BST50 (P4mm), (001) in-plane biaxial strain of -0.8% / r2SCAN / volume 12 Å^3/atom
ZrSi (Cmmm) / LDA / volume 17 Å^3/atom; vs experiment: ZrSi (Cmcm): volume = 17.49 Å³/atom (diffraction)
Pd<sub>2</sub>TiZrSi<sub>4</sub> (Pm), (100) in-plane biaxial strain of -2% / PBEsol / volume 15 Å^3/atom
AgNi<sub>5</sub>Na<sub>7</sub>O<sub>10</sub> (Cm) / PBE+U / volume 14 Å^3/atom
Mg2Zn2SSe3 (P3m1) / PET-MAD-S 1.6 (machine-learned potential) / volume 24 Å^3/atom
ordered Zr<sub>0.75</sub>Hf<sub>0.25</sub>O<sub>2</sub> (Amm2), uniaxial strain ∥ [100]: -2% / SevenNet-0 (machine-learned potential) / volume 12 Å^3/atom
CdCl2-type nickel chloride, (0001) in-plane biaxial strain of -1% / vdW-DF-C09 / volume 18 Å^3/atom; vs experiment: unstrained NiCl2 (R-3m): volume = 20.31 Å³/atom (diffraction)
Au<sub>4</sub>Pd (C2/m) / EAM (force field) / volume 17 Å^3/atom
C<sub>9</sub>Si<sub>7</sub> (Pm) / PET-MAD-S 1.6 (machine-learned potential) / volume 10 Å^3/atom
Y<sub>2</sub>Sc<sub>4</sub>O<sub>9</sub> (R3) / MACE-MPA-0 (machine-learned potential) / volume 12 Å^3/atom
GaInSbCl (P3m1) / rev-vdW-DF2 / volume 30 Å^3/atom
NbBiSe<sub>4</sub> (P-6m2) / LDA / volume 24 Å^3/atom
copper aluminum oxide (R-3m) / PBE / volume 10 Å^3/atom; vs experiment: volume = 10.04 Å³/atom (diffraction)
Cs2PdI6 (I4/mmm) / MACE-MPA-0 (machine-learned potential) / volume 45 Å^3/atom
hafnium silicate (R-3m) / PBE / volume 23 Å^3/atom; vs experiment: HfSiO4 (I41/amd): volume = 10.73 Å³/atom (diffraction)
ZrHf<sub>3</sub>S<sub>5</sub>Se<sub>3</sub> (Pm), uniaxial strain ∥ [100]: +1.5% / PET-OMAD-S+D3(BJ) (machine-learned potential) / volume 21 Å^3/atom
anhydrite (calcium sulfate), (100) in-plane biaxial strain of +0.5% / PBEsol / volume 13 Å^3/atom; vs experiment: unstrained CaSO4 (Cmcm): volume = 12.72 Å³/atom (diffraction)
MnFeNi6 (Pmm2) / MEAM (force field) / volume 11 Å^3/atom
V<sub>4</sub>NbSi<sub>3</sub> (I4/mcm) / PET-OMAD-S (machine-learned potential) / volume 13 Å^3/atom
MoCr<sub>4</sub>CAs<sub>4</sub> (P3m1) / PBE / volume 13 Å^3/atom
TiNbCo4 (F-43m), +1.5% biaxial strain in the (110) plane / PET-MAD-S 1.6 (machine-learned potential) / volume 12 Å^3/atom
ZrGe<sub>2</sub>SiO<sub>8</sub> (C2), (001) in-plane biaxial strain of -3% / SevenNet-l3i5 (machine-learned potential) / volume 17 Å^3/atom
alpha-PbO2-type germanium dioxide (Pbcn) / WC / volume 9 Å^3/atom; vs experiment: GeO2 (P42/mnm): volume = 9.20 Å³/atom (diffraction)
B2 AgSc / r2SCAN / volume 20 Å^3/atom; vs experiment: volume = 19.86 Å³/atom (diffraction)